The (11-20) surface of Li4Ag2PbBi in R3m (7.1 Å film) was studied in PBE+D3(BJ) (remark: doubtful: it includes the strain energy of another functional's geometry), where its γ_surf equals 0.93 J m-2.
Within SevenNet-l3i5 (machine-learned potential), Heusler TiCo2Sn is found to have an atomic volume of 14.1 Å3/atom. Measurements on it find a volume of 14.02 Å³/atom (diffraction).
A (010)-oriented surface of TiAl2N3 in No. 59 (t_film = 8.2 Å) was studied in DFT-PBEsol, where its γ_surf equals 1.56 J m-2.
Within DFT-PBEsol, a neutral sodium-on-niobium antisite defect (Na_Nb) in Na2TaNbO6 in No. 148 (vs. pure elements, 40 atoms/cell) is found to have a formation enthalpy of 13.73 eV.